DFT results

Compound & Space group & Method & Gap slope with pressure [meV/GPa] & Calculated gap slope with log volume [eV] & Calculated least direct gap slope with log volume [eV] & Hydrostatic bulk modulus [GPa] & experiment \\
\hline
Ca2TeS & P63/mmc & r2SCAN+rVV10 & -61.2 & 3.11 & 1.74 & 50.8 & - \\
MgSO4 & Pnma & r2SCAN & 85.9 & -6.29 & -6.42 & 73.2 & MgSO4 (Cmcm): bulk modulus 64.11 GPa (neutron powder diffraction to 6.4 GPa at room temperature) \\